{"formula": "hexagonal GeSb4Te7", "sg": "P-3m1", "case": "+2.4% biaxial strain in the (0001) plane", "xc": "rVV10", "ΔE vs. the undeformed cell [meV per atom]": 7.578, "mean in-plane stress σ∥ (positive = tensile) [GPa]": 1.490}
{"formula": "InCl", "case": "sheet, on the lattice of InBr", "xc": "HSE06@PBE", "valence band maximum below the vacuum level [eV]": 6.06}
{"formula": "ScZnAlO4", "sg": "R3m", "case": "-3.6% biaxial strain in the (0001) plane, other dimensions held", "xc": "r²SCAN", "remark": "doubtful", "direction-averaged hole mass mh (harmonic mean) [m_0]": 1.811}
{"formula": "Sn2Pb3SeTe4", "sg": "Cm, No. 8", "xc": "GGA-PBEsol", "calculated smallest valence-to-conduction band gap at the same k-point [eV]": 0.206}
{"formula": "cesium tin(IV) iodide double perovskite", "case": "uniaxially strained by +2% along [001], zero transverse strain", "xc": "HSE", "calculated smallest valence-to-conduction band gap at the same k-point [eV]": 1.004}
{"formula": "MoP", "sg": "P-6m2", "case": "-2% uniaxial strain along [11-20]", "xc": "GGA-PBE", "minimum optical phonon frequency ω_min at the Γ point (imaginary modes negative) [cm-1]": 393.7}
{"formula": "Sn2GeSiO8", "sg": "Cmmm", "case": "-1% uniaxial strain along [010]", "xc": "rigid-ion Morse (force field)", "volume [Å³/atom]": 10.3}
{"formula": "chalcopyrite silver gallium sulfide", "case": "at p = 4 GPa", "xc": "GGA-PBEsol", "relative volume variation [%]": -4.806}
{"formula": "HfSnS4", "sg": "P-3m1, No. 164", "case": "uniaxially strained by +1% along [11-20], zero transverse strain", "xc": "PBE+D3(BJ)", "⟨dNN⟩ [angstrom]": 2.559, "shortest bond length from S to its first coordination sphere [angstrom]": 2.547, "maximum distance from S to its first-shell neighbors [angstrom]": 2.583}
{"formula": "L10 NiFe", "sg": "P4/mmm", "case": "+0.5% biaxial strain in the (001) plane", "xc": "EAM (force field)", "volume [Å³/atom]": 11.4, "expt.": "unstrained NiFe (P4/mmm): volume 11.49 Å³/atom (diffraction)"}
{"formula": "SrCu2As2", "sg": "P-3m1, No. 164", "xc": "rSCAN", "mean density of states in a window of roughly ±0.2 eV centred on EF [states/eV per atom]": 0.666}
{"formula": "ScNaF4", "sg": "R-3m, No. 166", "case": "uniaxial strain ε = +2.4% along [0001]", "xc": "GGA-PBE", "remark": "doubtful", "direction-averaged hole mass mh (harmonic mean) [m_0]": 3.008}
{"formula": "Al4GeO8", "sg": "C2/m, No. 12", "xc": "r²SCAN", "E_form [eV per atom]": -3.02}
{"formula": "TiPdGe", "sg": "P4/nmm, No. 129", "xc": "DFT-LDA", "remark": "doubtful: it includes the strain energy of another functional's geometry", "E_form [eV per atom]": -0.48}
{"formula": "InGa2Al2Sb5", "sg": "R3m, No. 160", "xc": "PET-OMat-S (machine-learned potential)", "c44 [GPa]": 22.28, "ν (Hill average)": 0.259, "empirically predicted hardness HV [GPa]": 3.709, "longitudinal wave velocity of the polycrystalline aggregate [km s⁻¹]": 3.944, "polycrystalline transverse sound velocity [km s⁻¹]": 2.249, "elastic Debye temperature θD [K]": 236.0}
{"formula": "YIn3N4", "sg": "Cmmm", "case": "+0.75% biaxial strain in the (100) plane", "xc": "MACE-MPA-0 (machine-learned potential)", "volume [Å³/atom]": 13.6}